formula	symmetry	case	lab value	theory	remark	result
kotulskite (PdTe)	P63/mmc	at 1 GPa	PdTe (NiAs type, P63/mmc) at ambient pressure: a = 4.152, c = 5.67 Å; PdTe (kotulskite, nickeline type, P63/mmc) at ambient pressure: density = 9.18 g/cm³	DFT-PBEsol	-	lattice parameter a 4.147 angstrom; lattice constant c 5.596 angstrom; density ρ 9.326 g/cc; average nearest-neighbor distance 2.773 angstrom; shortest Te–X distance (X in the first shell) 2.773 angstrom; d_max from Te to its first coordination shell 2.773 angstrom
zinc-blende InAs	F-43m	-	highest zone-centre phonon = 218.7 cm⁻¹ (zinc blende, 300 K, micro-Raman backscattering)	PET-OMAD-S (machine-learned potential)	without LO-TO splitting	maximum zone-center phonon frequency (no LO-TO splitting) 209 cm-1
anatase TiO2	-	pressurized to 4.5 GPa	-	GFN1-xTB (tight binding)	-	softest optical mode frequency at q = 0 (negative if unstable) 21.15 cm-1
rock-salt CaO	-	(001) in-plane biaxial strain of +2.4%	-	DFT-r2SCAN	-	harmonic mean of the directional hole effective masses 0.894 m0; strain energy Es 11.23 meV/atom; average in-plane stress (σxx + σyy)/2 (tensile > 0) 5.401 GPa